{"formula": "cubic VW3 intermetallic", "sg": "No. 225", "xc": "Ziman's formula (on r2SCAN's electron-phonon coupling, with PBEsol's spin-orbit correction)", "r2SCAN phonon-limited temperature coefficient of resistivity α at 300 K with any correction for spin-orbit coupling [% per K]": 0.386}
{"formula": "orthorhombic iron boride (FeB)", "sg": "No. 63", "measured": "FeB (Pnma): ordered moment 1.1 μB (for Fe, 4 K, magnetisation), net moment 0.55 μB/atom (from magnetic isotherms, on a polycrystal)", "xc": "r²SCAN", "max. atomic moment [μ_B]": 1.99, "μ0M [T]": 1.39, "absolute spin polarisation at the Fermi level [%]": 48, "lowest energy among non-FM spin configurations, referenced to FM [meV per magnetic atom]": 40}
{"formula": "ScCuSi", "sg": "Pnma", "case": "(100) surface", "xc": "r²SCAN", "work function φ [eV]": 2.23}
{"formula": "Co3Te8", "sg": "R-3", "xc": "r2SCAN+rVV10", "compression modulus [GPa]": 62}